Computed values

Formula & Space group & System & experiment & Functional & Remark & Computed VBM–CBM gap [eV] \\
\hline
BP & - & two-dimensional crystal & - & PBEsol0 & - & 1.9 \\
CdSe₂Sn & - & two-dimensional crystal, +1.5% uniaxial strain along the shortest lattice vector & - & GGA-PBEsol & - & 1.3 \\
H₄N₂NaRb & Pm & under 3 GPa & - & PW91 & - & 2.0 \\
Ca₂N₂Zn & I4/mmm & +2.4% axial strain in the [110] direction & Ca2N2Zn (I4/mmm): optical gap = 1.6 eV (roughly, an indirect gap, at 300 K, by diffuse reflectance, on a polycrystal) & optB88-vdW & - & 0.8 \\
Cl₄MnNi & Cmmm & - & - & HSE06 hybrid DFT & - & 2.8 \\
Ge₈SSe₄Te₃ & Pm & +4.5% axial strain in the [010] direction & - & HSE06@PBE & - & 0.9 \\
Mg₃S₃SeZn & Pm & - & - & PBE0 & - & 4.5 \\
NiPd & R3̄m & under 3 GPa & - & AM05 & - & 0.0 \\
tetragonal FOY & P4/nmm & - & FOY (R-3m): band gap = 7.2 eV (powder) & DFT-LDA & - & 4.8 \\
I₆PbSrTl₂ & C2/m & - & - & mBJ & - & 3.1 \\
Zr2Se3Te & Cm & -1% biaxial strain in the (100) plane & - & r²SCAN+D3(BJ) & - & 0.0 \\
wurtzite AlN & P63mc & - & band gap = 6.28 eV (hexagonal, 0 K) & B3PW91 & - & 6.1 \\
GeSi & Pmm2 & - & Si0.5Ge0.5 (alloy, amorphous): optical gap = 1.45 eV (film, hydrogenated a-Si,Ge:H, about 50 at.% Ge, glow discharge, Tauc plot) & GW (G0W0 from PBE) & - & 0.8 \\
STe₃Ti₂ & - & two-dimensional crystal, biaxially strained in plane by +3% & - & r2SCAN meta-GGA & - & 0.0 \\
CuZn2O3 & R3 & at 5 GPa & - & LAK & - & 0.0 \\
Ga₂InSb₃ & P3m1 & under 1.5 GPa & - & rSCAN & doubtful: the gap is so narrow that the bands may be crossed or inverted & 0.1 \\
cubic perovskite BaO₃Zr & - & optimized at 8 GPa from an Amm2 starting geometry & BaO3Zr (cubic perovskite, Pm-3m) at ambient pressure: band gap = 5.3 eV & GW (G0W0 from PBE) & - & 4.8 \\
InSe₄V & Cmmm & under 5 GPa & - & r2SCAN meta-GGA & - & 0.0 \\
Co₂CrO₆Pd₃ & C2/m & - & - & GGA-PBEsol & - & 0.0 \\
SiC7 & P-43m & +2.4% biaxial strain in the (001) plane & - & HSE06 hybrid DFT & - & 3.1 \\
PbTe & P6₃/mmc & - & PbTe (phase not stated): band gap = 0.3 eV (thermal gap from high-temperature conductivity, approximate, intrinsic conductivity slope) & B3PW91 & doubtful: the step to a band edge, which was taken from another method's bands, may not hold here & 0.9 \\
CdS₂Zn & Pm & - & - & HSE06@PBE & - & 2.4 \\
Cl₃Mn₂N₃Sc₂ & P6̄m2 & - & - & HSE06 hybrid DFT & - & 0.0 \\
AlLa₂MnO₆ & P4/mmm & - & - & HSE06 hybrid DFT & - & 0.0 \\
IrPd2NiGe2 & P-4m2 & -2.4% uniaxial strain along [100] & - & GGA-PBE & - & 0.0 \\
HfS₄Sn & P4̄m2 & - & - & rSCAN & - & 0.0 \\
C₄MoTa₂V & R3̄m & +1.5% biaxial strain parallel to (0001) & - & revPBE & - & 0.0 \\
Al₃Co₄Si & R3 & +1.6% biaxial strain parallel to (0001) & - & r2SCAN meta-GGA & - & 0.0 \\
HfTi3AlN3 & P-6m2 & - & - & r2SCAN meta-GGA & - & 0.0 \\
C₆Si₅Sn & R3 & -1.6% biaxial strain parallel to (0001) & - & GFN1-xTB (tight binding) & - & 2.6 \\
HgMgS₂ & P4̄m2 & -1.2% biaxial strain parallel to (001) & - & GGA-PBEsol & - & 1.1 \\
CuH₂KO₂ & C2 & - & - & PBE+D3(BJ) & - & 2.4 \\